DFT results

| formula | space group | system | functional | remark | result | measured |
|---|---|---|---|---|---|---|
| Hf2TiSiC4 | P3m1 | Ta substituting for Ti, 1 in 4 | r²SCAN+D3(BJ) | doubtful | total spin magnetic moment of the cell 0.250 μB; maximum local spin moment 0.011 μB | - |
| tetragonal TiNiAl2 | P4/mmm | (110) slab, 6.0 Å slab | DFT (PBEsol) | - | surface energy γ 1.95 J/m² | - |
| AuSb | Fm-3m | (110) surface, 10.0 Å film | DFT (PBEsol) | - | calculated bandgap energy 0.00 eV | - |
| ferroelectric LiNbO3 | R3c | neutral Nb vacancy, 40-atom cell, from the pure elements | r2SCAN meta-GGA | - | ΔEf 18.05 eV | - |
| tetragonal CaCu2Sb2O4Se2 | I4/mmm | neutral selenium self-interstitial (Se_i), simulation box of 44 atoms | HISS | - | N(E) within ~0.4 eV of EF 0.199 states/eV per atom | - |
| rhombohedral TiAu3Zn3 | R-3 | (0001) slab, 12.0 Å slab | HSE06 hybrid DFT | doubtful | electron work function 4.06 eV | - |
| cubic Fe11AgGe4 | P-43m | - | SCAN | - | N(E) within ~0.4 eV of EF 0.674 states/eV per atom; spin polarisation in the vicinity of the Fermi level -43.89 %; maximum local spin moment 2.733 μB | - |
| cubic CoPtZn2 | Fm-3m | - | vdW-DF2 | doubtful | N(E) within ~0.4 eV of EF 0.599 states/eV per atom | - |
| monoclinic Co3PtPd2 | C2/m | (100) slab, 5.5 Å slab | r²SCAN+rVV10 | - | net magnetization 1.21 Bohr magnetons per atom | - |
| tetragonal Ru4RhPt3 | P4mm | (110) slab, 9.5 Å slab | HSE06 hybrid DFT | - | N(E) within ~0.2 eV of EF 0.830 states/eV per atom | - |
| monoclinic AgAu3Sb4Te4 | Cm | - | r2SCAN meta-GGA | - | volume per atom 28.5 Å³ per atom | - |
| tetragonal Ba4CaAg | P4/mmm | (110) slab, 11.6 Å slab | r2SCAN meta-GGA | - | ⟨dNN⟩ 3.717 Å; film thickness t from the outermost nuclear positions 9.094 Å; shortest interatomic distance 3.334 Å | - |
| tetragonal iron trigallide | P4_2/mnm | - | HSE06 hybrid DFT | - | calculated largest spacing between adjacent energy levels near the Fermi level 0.926 eV; calculated occupied-unoccupied gap 0.926 eV | - |
| AlB2 | P6/mmm | (11-20) surface, 6.0 Å film | HSE06 hybrid DFT | doubtful: it includes the strain energy of another functional's geometry | surface energy γ 2.38 J/m² | - |
| tetragonal La6AlBi | P4/mmm | neutral missing bismuth atom (v_Bi), 32-atom cell, μi = μi(pure element) | MS-B86bl | doubtful: it includes the strain energy of another functional's geometry | ΔEf 3.72 eV | - |
| tetragonal Ir3Pt | I4/mmm | (100) slab, 7.7 Å slab | vdW-DF2 | doubtful: it includes the strain energy of another functional's geometry | surface energy γ 2.08 J/m² | - |
| 4H(a)-tantalum diselenide | - | 2D slab, 1L nanosheet | HSE06+D3(BJ) | - | electron work function 5.57 eV | TaSe2 (P63/mmc): work function = 5.5 eV (film, 4 layers, in-situ ultraviolet photoemission) |
| cubic Sc6ZrS8 | Fm-3m | substitutional selenium on the sulfur site (Se_S) (6-fold site), 1 in every 32 substituted | DFT-LDA | doubtful: it includes the strain energy of another functional's geometry | ΔE_sub 1.03 eV | - |
| monoclinic CsMgTlTe2 | C2/m | - | DFT (PBEsol) | - | E_f -0.76 eV atom⁻¹ | - |
| orthorhombic In8P5As2Sb | Amm2 | neutral missing indium atom (v_In) (site 2 of 4), 32-atom cell, μi = μi(pure element) | optB88-vdW | doubtful: it includes the strain energy of another functional's geometry | ΔEf 1.40 eV | - |
| D019 WIr3 | P63/mmc | In substituting for W, 1 in 6 | BLYP | doubtful: it includes the strain energy of another functional's geometry | ΔE_sub 1.29 eV | - |
| ScTi2Co3 | P4/mmm | - | r²SCAN+rVV10 | - | net magnetization 0.34 Bohr magnetons per atom | - |
| AgBiOSe | P4/nmm | (101) surface, 3.7 Å film | HSE06 hybrid DFT | - | calculated direct gap Eg,dir 1.760 eV | - |
| orthorhombic Cs2AgCuO4 | Amm2 | (010) slab, 13.0 Å slab | DFT-LDA | - | IP 3.79 eV | - |